Simulation summary

Crystal	Space group	Case	Functional	Remark	Result	expt.
CuO	Cmce	biaxially strained by +2.4% in the (001) plane	r2SCAN+rVV10	-	computed band gap 0.00 eV	-
ZrV2W3	Cmmm	-	SevenNet-l3i5 (machine-learned potential)	-	energy of formation 0.01 eV per atom	-
MnFe2Ni3	Pmmm	+1.5% biaxial strain in the (100) plane	MEAM (force field)	-	energy relative to the unstrained cell 5.143 meV/atom; mean in-plane stress, positive in tension 4.660 GPa	-
Mg4OsN4	P-43m	-	PET-OMat-S (machine-learned potential)	-	shear modulus (Hill average) 65.83 GPa; Young's modulus (Hill average) 168.5 GPa; elastic constant C11 228.0 GPa; elastic constant C12 77.57 GPa; elastic constant C44 60.22 GPa; Poisson's ratio (Hill average) 0.280	-
Ag2ClF	P4/mmm	-	r2SCAN+rVV10	-	volume 17.7 Å³ per atom	-
GaSe	-	sheet, +1% uniaxial strain along a shortest lattice vector	GLLB-SC	-	mean electron mass 0.17 electron masses	-
Sc5AlN6	P-3m1	-	MACE-MPA-0 (machine-learned potential)	-	elastic constant C44 143.2 GPa; Poisson's ratio (Hill average) 0.203; longitudinal speed of sound in a polycrystal 9.848 km/s; transverse speed of sound in a polycrystal 6.011 km/s; elastic Debye temperature 888.7 K	-
Ge2ZrSnO6	R3m	+2% biaxial strain in the (10-10) plane, other dimensions held	DFT-PBEsol	doubtful	hole mass (harmonic mean over directions) 2.122 m_e	-
SnGe5Se2Te4	Cm	-	DFT-PBE	-	shortest distance from Sn to its first shell of neighbours 2.839 Å; longest distance from Sn to its first shell of neighbours 3.340 Å	-
EuNb2O6	P4/mmm	-	DFT-PBEsol	-	net moment 0.74 μB per atom	-
AgGaOTe	R3m	-	revTPSS	doubtful	mean Fermi velocity 6.523 10⁵ m/s	-
zinc-blende ZnO	-	-	SevenNet-0+D3(BJ) (machine-learned potential)	-	energy of formation -1.47 eV per atom	ZnO (zincite, P63mc): formation enthalpy = -348.3 kJ/mol (298 K)
InN	P-6m2	-	GFN1-xTB (tight binding)	-	volume 15.3 Å³ per atom	InN (P63mc): volume = 15.39 Å³/atom (diffraction)
SbNbO4	Cmmm	-	SevenNet-0 (machine-learned potential)	-	energy of formation -1.92 eV per atom	-
ScInAl2N4	Pm	uniaxial strain ∥ [010]: +3.6%, transverse dimensions constant	DFT-PBE	doubtful	hole mass (harmonic mean over directions) 1.320 m_e	-
Ti4CN3	C2/m	[100] axis strained uniaxially by +1.6%	DFT-PBEsol	-	longest distance from C to its first shell of neighbours 2.114 Å; mean transverse strain -0.357 %	-
Au6Cr2O8BrCl	P4mm	-	DFT (LDA)	-	computed band gap 0.00 eV	-
GaSc4N5	R-3m	-	DFT-PBEsol	-	mean electron mass 0.30 electron masses	-
InGa3O6	Cm	under 3 GPa pressure	PBE+D3(BJ)	-	mean electron mass 0.21 electron masses	-
Zr7P4O8	P-1	-	DFT-PBEsol	-	computed band gap 0.46 eV	-
YBa2NbO6	P4/mmm	-	DFT-PBE	doubtful: the gap is so narrow that the bands may be inverted	mean electron mass 0.49 electron masses	-
Ga7AlSb8	Pmm2	-2.4% equibiaxial strain in (001), other strain components zero	DFT-PBEsol	-	hole mass (harmonic mean over directions) 0.064 m_e; energy relative to the unstrained cell 13.60 meV/atom; mean in-plane stress, positive in tension -3.226 GPa	-
TiSn3Se8	R-3m	-	DFT-PBEsol	-	density of states within about 0.4 eV of the Fermi level 0.435 states/eV per atom	-
NiAu2Cu	C2/m	under 3 GPa pressure	DFT-PBEsol	-	lattice constant a 8.560 Å; lattice constant b 2.792 Å; lattice constant c 4.820 Å; density 15.15 g/cm³; mean distance to the nearest neighbour 2.636 Å; mean distance from the Ni site to its 12 nearest neighbours 2.714 Å	-